Sn3TeS5 (#157) | r²SCAN+rVV10 | volume: 25.0 Å³/atom
AuGe (#63) | DFT (r2SCAN) | bulk modulus: 81 GPa
MnFeS2(11-20) (#164) | DFT (r2SCAN) | surface energy: 0.53 J/m2
CuSbTeSe (Pnma), temperature: 600, bands: hse06, carriers: holes, doping: 19 | strained cells' stresses (r²SCAN+rVV10) | longitudinal modulus, as AMSET was given it: 73 GPa
LiIn3AlGeSb3 (#8) | DFT (r2SCAN) | volume: 29.1 Å³/atom
Si2(CN2)N2 (#9) | r²SCAN+rVV10 | energy of formation: -0.81 eV/atom
NbWO5 (#85) | r²SCAN+U | lowest optical vibration at Γ: 81 cm⁻¹
NdTiTaO6 (#5) | r²SCANh | static permittivity: 22.5; vs experimental value: NdTiTaO6 (alloy, Pnma): static permittivity 43.1 (95% dense, microwave post resonator)
Sr2Br3F13 (#2) | an optimally tuned hybrid (PBE-based, with a spin-orbit correction) | computed excess of the least direct gap over the band gap, by the optimally tuned hybrid: 0.00 eV
BAsO3 (#33) | hybrid DFT (HSE06) | computed least direct gap: 6.36 eV
Si2BP (#122) | hybrid DFT (HSE06) | computed band gap: 0.95 eV
Rb10Pt9S14(01-15) (#160) | DFT (r2SCAN) (remark: perhaps lowered by a distortion) | surface energy: 0.29 J/m2